1. tetragonal Fe<sub>3</sub>Co<sub>3</sub>Ge<sub>2</sub> (space group P-4m2): r²SCAN+rVV10 formation energy -0.18 eV/atom
2. cubic Cs<sub>3</sub>LuCl<sub>6</sub> (space group Fm-3m): DFT-r2SCAN formation energy -2.42 eV/atom
3. rhombohedral ferric chloride (space group R-3c): r²SCAN+U+rVV10 formation energy -0.99 eV/atom; vs observed: FeCl3 (R-3): formation enthalpy -399.49 kJ/mol (298.15 K)
4. tetragonal K<sub>2</sub>LiLaP<sub>2</sub> (space group P-4m2): DFT-r2SCAN formation energy -0.91 eV/atom
5. NaZrAu2Sn2 (space group I-42d): DFT-r2SCAN formation energy -0.46 eV/atom
6. orthorhombic LaNiSn<sub>2</sub> (space group Cmcm): DFT-r2SCAN formation energy -0.70 eV/atom
7. tetragonal NbCoPt<sub>2</sub> (space group I4/mmm): DFT-r2SCAN formation energy -0.55 eV/atom
8. Y2RhSi3 (space group P6/mmm): DFT-PBE formation energy -0.94 eV/atom
9. NiO (space group P42/mmc): DFT-PBE formation energy -0.83 eV/atom; vs observed: NiO (Fm-3m): formation enthalpy -239.7 kJ/mol (298 K, Kubaschewski thermochemical tables)
10. cubic Sr<sub>2</sub>MnVO<sub>6</sub> (space group Fm-3m): DFT-r2SCAN formation energy -2.83 eV/atom
11. monoclinic AgLa<sub>2</sub>MnO<sub>6</sub> (space group P2<sub>1</sub>/c): DFT-PBE formation energy -2.26 eV/atom
12. rhombohedral Hg<sub>2</sub>HfI<sub>6</sub> (space group R-3): DFT-PBE formation energy -0.61 eV/atom